{"compound": "AgCrTe2", "space_group": "R3m", "method": "LAK", "magnetization M [μB/atom]": 0.75}
{"compound": "Zr2GeO6", "space_group": "P-3m1", "method": "SevenNet-l3i5+D3(BJ) (machine-learned potential)", "lowest zone-center optical phonon frequency (negative if imaginary) [cm⁻¹]": -162.6}
{"compound": "Ni5MoO8", "space_group": "C2/m", "method": "r²SCAN", "largest on-site spin moment [μB]": 1.610}
{"compound": "MgS (magnesium monosulfide)", "space_group": "P6_3mc", "system": "-1.5% uniaxial deformation along [1-100]", "method": "HSE06@PBE", "calculated minimum vertical band gap [eV]": 4.379}
{"compound": "BaSrZr2O6", "space_group": "Amm2", "method": "r²SCAN", "remark": "doubtful: it includes the strain energy of another functional's geometry", "E_form [eV per atom]": -3.61}
{"compound": "Co2PtNi", "space_group": "Pmmm", "method": "LDA", "E_form [eV per atom]": -0.01}
{"compound": "InB3N4", "space_group": "P-6m2", "method": "r²SCAN", "calculated E_g [eV]": 0.37}
{"compound": "SnGeS2", "space_group": "Pmn21", "method": "rVV10", "E_form [eV per atom]": -0.52}
{"compound": "Li2ScTa", "space_group": "Pmm2", "system": "+0.75% uniaxial strain along [100]", "method": "LDA", "largest Ta–ligand distance in the first coordination shell [Å]": 3.085, "average transverse strain [%]": -0.226}
{"compound": "GdRh3B", "space_group": "Pm-3m", "system": "-2.4% uniaxial deformation along [001]", "method": "PBEsol", "volumetric mass density [g/cm3]": 11.11, "average nearest-neighbor distance [Å]": 2.234, "shortest Rh nearest-neighbour distance [Å]": 2.032, "largest Rh–ligand distance in the first coordination shell [Å]": 2.094, "average transverse strain [%]": 0.609}
{"compound": "rock-salt silver monobromide", "method": "PW91", "volume [Å3/atom]": 24.7, "experimental value": "volume 24.07 Å³/atom (diffraction)"}
{"compound": "Co2PdSi6", "space_group": "P-3m1", "system": "on the lattice of Co2NiSi6", "method": "MS2", "electronic density of states near the Fermi level (within about 0.2 eV) [states/eV per atom]": 0.210}
{"compound": "Sr2HfZrO6", "space_group": "P4/m", "method": "PBEsol", "harmonic mean of the directional hole effective masses [m_0]": 1.218, "shear modulus (VRH average) [GPa]": 99.63, "isotropic Young's modulus in the Voigt–Reuss–Hill (VRH) scheme [GPa]": 247.6, "second-order elastic constant C11 [GPa]": 254.2, "second-order elastic constant C12 [GPa]": 94.43}
{"compound": "oldhamite (calcium monosulfide)", "method": "GW (G0W0@PBE)", "calculated E_g [eV]": 4.31, "experimental value": "band gap 4.4 eV"}
{"compound": "InGa3O6", "space_group": "R32", "method": "r²SCAN", "E_form [eV per atom]": -1.98}
{"compound": "brownmillerite-type Sr2Fe2O5", "space_group": "Ima2", "system": "magnetic ordering: ferromagnetic", "method": "r²SCAN", "electronic density of states near the Fermi level (within about 0.4 eV) [states/eV per atom]": 0.223, "spin polarization around the Fermi energy [%]": -50.45, "largest on-site spin moment [μB]": 3.976, "experimental value": "Sr2Fe2O5 (Pnma): ordered moment 4.5 μB (for Fe, 77 K)"}
{"compound": "Na2TeO", "space_group": "P31m", "method": "MACE-MPA-0 (machine-learned potential)", "E_form [eV per atom]": -1.05}
{"compound": "Sr2CaWO6", "space_group": "Fm-3m", "system": "at 2 GPa", "method": "PET-MAD-S 1.6+D3(BJ) (machine-learned potential)", "volume [Å3/atom]": 13.7, "experimental value": "Sr2CaWO6 (P21/c) at ambient pressure: volume 13.84 Å³/atom (293 K, diffraction)"}
{"compound": "In2GaP2As", "space_group": "P3m1", "method": "PBEsol+D3(BJ)", "calculated E_g [eV]": 0.00}
{"compound": "WSiC2", "space_group": "P3m1", "system": "-0.5% uniaxial deformation along [11-20]", "method": "LDA", "volume [Å3/atom]": 11.3}
{"compound": "Pb3GeSSe7", "system": "2D form", "method": "PBEsol", "remark": "doubtful", "work function φ [eV]": 5.81}
{"compound": "InGa3Se2S2", "space_group": "P3m1", "method": "MACE-MPA-0+D3(BJ) (machine-learned potential)", "lowest zone-center optical phonon frequency (negative if imaginary) [cm⁻¹]": 25.12}
{"compound": "HfO2 (hafnium(IV) oxide)", "space_group": "Pca2_1", "system": "+0.8% uniaxial deformation along [010]", "method": "rev-vdW-DF2", "harmonic mean of the directional hole effective masses [m_0]": 1.768, "strain-induced change in total energy [meV per atom]": 0.737, "σ_uniaxial (tensile > 0) [GPa]": 2.722}
{"compound": "Si2CGe", "space_group": "Cm", "method": "PBEsol", "volume [Å3/atom]": 15.0}
{"compound": "KBaFe4As4", "space_group": "C2/m", "method": "MACE-MPA-0 (machine-learned potential)", "volume [Å3/atom]": 19.5}
{"compound": "Al2NP", "space_group": "R3m", "method": "PBE+D3", "shear modulus (VRH average) [GPa]": 54.60, "isotropic Young's modulus in the Voigt–Reuss–Hill (VRH) scheme [GPa]": 141.1, "second-order elastic constant C11 [GPa]": 180.8, "second-order elastic constant C12 [GPa]": 76.46, "second-order elastic constant C13 [GPa]": 57.85, "second-order elastic constant C33 [GPa]": 282.3}
{"compound": "SrZrO3 (strontium zirconium trioxide)", "space_group": "Cmcm", "method": "PBE", "volume [Å3/atom]": 14.3, "experimental value": "SrZrO3 (Pnma): volume 13.79 Å³/atom (diffraction)"}
{"compound": "HfSe2 (hafnium(IV) selenide)", "space_group": "P6_3/mmc", "method": "PBE+D3(BJ)", "remark": "doubtful", "electronic density of states near the Fermi level (within about 0.2 eV) [states/eV per atom]": 0.158}
{"compound": "ScCrC2", "space_group": "Cmcm", "method": "PBE", "largest on-site spin moment [μB]": 0.000}
{"compound": "Sc4InB2N7", "space_group": "Cm", "system": "-0.5% biaxial strain in the (001) plane", "method": "SevenNet-0 (machine-learned potential)", "volume [Å3/atom]": 12.0}
{"compound": "RuCo", "space_group": "R-3m", "method": "LDA (VWN)", "remark": "not the ground state", "electronic density of states near the Fermi level (within about 0.2 eV) [states/eV per atom]": 1.376, "⟨v_F⟩ [10⁵ m/s]": 4.081, "spin polarization around the Fermi energy [%]": 7.06, "largest on-site spin moment [μB]": 0.294}
{"compound": "W3NbGeSi7", "space_group": "Cm", "method": "LAK", "remark": "doubtful: it includes the strain energy of another functional's geometry", "E_form [eV per atom]": -0.20}